Calculated properties

According to DFT-PBE, a cadmium dopant on an aluminum site (6-fold site) in orthorhombic InGaAl₂Sb₄ (#16) (substituted fraction x = 1/8) has a density of states within about 0.4 eV of the Fermi level of 0.367 states/eV per atom. According to PBE+D3(BJ), In4Se3S (P3m1) has a formation energy of -0.5 eV per atom. At the DFT-PBEsol level, Hg substituting for Al (site 1 of 4) in Nb3Al5 (Pmmm) (1 in 20) shows a density of states within about 0.4 eV of the Fermi level of 0.511 states/eV per atom. At the DFT-PBEsol level, the (010) surface of orthorhombic CsPbBr3 (Pnma) (6.8 Å film) shows an electron affinity of 2.4 eV. According to PET-OMat-S+D3(BJ) (machine-learned potential), antiperovskite Ca₃NSb has a shear modulus (Hill average) of 55.35 GPa, a Young's modulus (Hill average) of 128.4 GPa, an elastic constant C11 of 139.9 GPa, an elastic constant C12 of 24.29 GPa and an elastic constant C44 of 53.77 GPa. According to MACE-MPA-0 (machine-learned potential), In2GaAlSb4 (P3m1) has a volume of 33 Å³ per atom. According to MACE-MPA-0 (machine-learned potential), orthorhombic TaNb₂N₃ (#38) has a formation energy of -1.1 eV per atom. According to rev-vdW-DF2, a neutral germanium interstitial in orthorhombic SnGeSe₂ (#26) (pure-element reservoirs, 32-atom supercell) has a formation energy of 1.9 eV. According to DFT (LDA), an ultrathin sheet of β-indium monoselenide (3L) has an ionization potential of 5.7 eV. At the DFT-PBE level, a (11-20)-oriented surface of rhombohedral In₂NP (#160) (7.6 Å thick layer) shows a computed band gap of 0.6 eV. At the DFT-PBEsol level, the (100) surface of GaNO4 (I-4) (4.5 Å film) shows a mean distance to the nearest neighbour of 1.422 Å, a distance between the film's outermost nuclei of 6.564 Å and a shortest distance between two atoms of 1.207 Å. At the PBE+D3 level, trigonal lanthanum lutetium oxide (#156) (remark: doubtful) shows a hole mass (harmonic mean over directions) of 1.134 m_e. According to DFT-r2SCAN, a (001)-oriented surface of α-cristobalite silica (12.4 Å thick layer) has an ionization potential of 8.4 eV. When SiO2 (amorphous) is measured, the ionisation energy is 9.4 eV. At the DFT-PBEsol level, a neutral strontium antisite on the barium site (site 1 of 2) in orthorhombic Ba₂SrTi₃O₉ (#38) (supercell of 30 atoms) shows a mean outward shift of the defect site's first shell of neighbours of -0.024 Å and a largest shift of a host atom of 0.047 Å. According to DFT-PBEsol, a potassium dopant on a barium site (site 1 of 3) in monoclinic Ba₅SrO₆ (#12) (substituted fraction x = 1/10) has a lattice constant a of 20.02 Å, a lattice constant b of 3.854 Å, a lattice constant c of 6.675 Å, a mean distance from the doped site to its 6 nearest neighbours of 2.845 Å and a change in volume per atom of -1.069 %. At the LAK level, a (11-20)-oriented surface of trigonal Zn₂SeTe (#156) (8.2 Å thick layer) shows an electron affinity of 3.0 eV. At the DFT-r2SCAN level, tetragonal CdInGaSe₄ (#82) shows a hole mass (harmonic mean over directions) of 0.317 m_e. According to r²SCAN+rVV10, tetragonal V₂CO₂ (#119) has a density of states within about 0.2 eV of the Fermi level of 0.487 states/eV per atom, a spin polarisation near the Fermi level of 74.98 % and a largest spin moment on one atom of 0.996 μB. At the PET-OMat-S (machine-learned potential) level, cubic SrCaTi₂O₆ (#225) shows a shear modulus (Hill average) of 104.7 GPa, a Young's modulus (Hill average) of 260.7 GPa, a Poisson's ratio (Hill average) of 0.245, a longitudinal speed of sound in a polycrystal of 8.377 km/s, a transverse speed of sound in a polycrystal of 4.870 km/s and an elastic Debye temperature of 702.4 K. According to DFT-PBE, Sr2TiSnO6 (I4/m) has a computed band gap of 3.0 eV. According to PET-OMat-S (machine-learned potential), monoclinic In₃Al₂GaN₆ (#8) has a volume of 13 Å³ per atom. According to MACE-MPA-0+D3(BJ) (machine-learned potential), monoclinic K₃SbO₄ (#13) has a volume of 16 Å³ per atom. According to DFT-PBE, a neutral oxygen interstitial defect in monoclinic Pb₄SnS₄Te (#8) (pure-element reservoirs, 30-atom supercell) (remark: doubtful: it includes the strain energy of another functional's geometry) has a formation energy of -0.2 eV. According to PBE+D3(BJ), a sheet of 6R-PbI2 (R-3m) (4 layers) has an electron affinity of 3.8 eV. According to DFT-PBEsol, a neutral vacancy on the selenium sublattice (site 2 of 4) in a sheet of BiSb₃Se₄Te₂ (supercell of 20 atoms) has an ionization potential of 4.9 eV. At the rigid-ion Morse (force field) level, the (010) surface of GeZrO4 (Cmmm) (6.7 Å film) shows a surface energy of 2.0 J/m². At the r²SCAN+rVV10 level, a lead dopant on a gallium site (site 1 of 3) in monoclinic Ga₃Al₂As₄Sb (#8) (substituted fraction x = 1/9) (remark: doubtful) shows a net spin moment of the cell of 0.111 μB and a largest spin moment on one atom of 0.014 μB. According to DFT (LDA), a (11-20)-oriented surface of trigonal ScCu₂GaO₄ (#164) (6.2 Å thick layer) has an electron affinity of 3.9 eV. According to DFT-PBEsol, a (11-20)-oriented surface of trigonal MgCdZn₂O₄ (#156) (8.3 Å thick layer) has a mean distance to the nearest neighbour of 1.952 Å, a distance between the film's outermost nuclei of 7.310 Å and a shortest distance between two atoms of 1.848 Å. According to DFT-PBEsol, rhombohedral InBiC₃N₆ (#161) has a computed widest gap near the Fermi level of 2.605 eV and a computed gap between filled and empty levels of 2.605 eV. At the DFT-PBE level, a (11-20)-oriented surface of trigonal Si₂CGe (#156) (3.4 Å thick layer) shows a work function of 4.4 eV. At the SevenNet-l3i5 (machine-learned potential) level, L12 AuCu3 (Pm-3m) shows a formation energy of 0.0 eV per atom. As measured, it has a formation enthalpy of -28.45 kJ/mol (quoted from Orr).